monoclinic BaN2 (C2/c, no. 15); GGA-PBEsol; electron-phonon coupling constant λ 0.283; electrons' mean free path at 300 K 9.704 nm
orthorhombic MgZn4S3Te2 (Imm2, no. 44); HSE; density 4.410 g/cm³; mean distance to the nearest neighbour 2.449 Å; lattice constant a 4.070 Å; lattice constant b 4.098 Å; lattice constant c 28.77 Å; mean distance from the Mg site to its 4 nearest neighbours 2.599 Å
rhombohedral ScFeO3 (R-3c, no. 167); WC; density of states within about 0.2 eV of the Fermi level 0.813 states/eV per atom; spin polarisation near the Fermi level -55.90 %; largest spin moment on one atom 2.960 μB [experiment: ScFeO3 (R3c): ordered moment = 3.71 μB (for Fe, 5 K, neutron powder diffraction)]
orthorhombic Sc2S2BrI (Pmm2, no. 25); r²SCAN+D3(BJ); energy of formation -2.16 eV per atom
tetragonal Fr2RhF5 (P4/mmm, no. 123), -2% biaxial strain in the (001) plane; r²SCAN (remark: without LO-TO splitting); top optical phonon 514 cm⁻¹
orthorhombic NaIn2Br3 (Immm, no. 71); PET-MAD-S 1.6 (machine-learned potential); lowest optical phonon at the zone centre (negative if imaginary) -32.02 cm⁻¹
tetragonal Cd3Zn2Sn (P4/mmm, no. 123); r²SCAN; density of states within about 0.4 eV of the Fermi level 0.327 states/eV per atom; highest zone-centre vibration of the computed cell 133.8 cm⁻¹
BaHfAs2O8 (C2/m); SevenNet-0 (machine-learned potential); energy of formation -2.27 eV per atom